Compound, Space group, observed, Theory, Average volume per atom [Å³ per atom]
Fr2VSeS2, C2/m, -, r²SCAN+rVV10, 35.5
YIr3Si7, R-3c, -, r²SCAN, 15.2
La2ScIn2, P4/mbm, -, r²SCAN, 31.2
trigonal thulium trihydride, -, -, r²SCAN, 8.9
Ba4Pd3, I-43d, -, r²SCAN, 33.8
LiAg2Cl4, Imma, -, r²SCAN, 22.5
GdNiBC, P4/nmm, -, r²SCAN, 12.3
Ba5In6, P-6m2, -, r²SCAN, 37.1
Zr3PtO, Cmcm, -, r²SCAN, 17.1
NaUBrCl4, C2/m, -, r²SCAN+U, 36.3
Pd8ZnP2, C2/m, -, r²SCAN, 14.8
EuRhIn, Pnma, -, r²SCAN, 22.5
Zr3RhCu2Al3, P-62m, -, r²SCAN, 16.8
Ca2Pd4GeP3, P-4m2, -, r²SCAN, 17.5
SrMgUO5, C2/c, -, r²SCAN, 15.6
CaLa3Ge2, Pmc21, -, r²SCAN, 30.1
BaGaN, Pmma, -, r²SCAN+rVV10, 22.6
Cs2AgAlSb2, Ibam, -, r²SCAN+rVV10, 33.6
IrI2Br, C2/m, -, r²SCAN+rVV10, 30.9
Sc3Am(BO3)4, C2, -, r²SCAN, 11.0
CaSc3Al8, R3m, -, r²SCAN, 18.7
Rh9Ir2Pt, P4/mmm, -, r²SCAN, 13.9
HfNi4Al3, P4/mmm, -, r²SCAN, 12.9
Ca2Pt3Si5, Ibam, -, r²SCAN, 17.2
Ir2B3, P63/mmc, -, r²SCAN, 10.2
NiZn3, Pm-3m, -, r²SCAN, 12.6
K4La3YTe8, R-3m, -, r²SCAN+rVV10, 37.5
Ba4PdAu2, C2/m, -, r²SCAN, 40.9
Ag3Cl2F, Cmc21, -, r²SCAN, 19.6
Sc6Mn2Sb, Immm, -, r²SCAN, 21.7
Rb2PbHfS4, C2/c, -, r²SCAN+rVV10, 26.5
Cu3SbS3, P21/c, Cu3SbS3 (I-43m): volume = 19.51 Å³/atom (diffraction), r²SCAN, 19.0